| compound | space group | case | experimental value | theory | Weiss temperature θ from exchange constants fitted to HSE06 spin-configuration energies [K] |
|---|---|---|---|---|---|
| HgCr2O4 | Fd-3m | transition: Curie | Curie-Weiss temperature = -32 K (on a polycrystal) | HSE06 fit to orders | 18 |
| K2V3O8 | P4bm | transition: Curie | Curie-Weiss temperature = -17 K (along c, from the ⁵¹V NMR shift, on a single crystal) | HSE06 fit to orders | -3 |
| hausmannite (Mn₃O₄) | - | transition: Néel | Curie-Weiss temperature = -564 K (hausmannite, approximate Curie-Weiss fit at high temperature) | HSE06 fit to orders | -332 |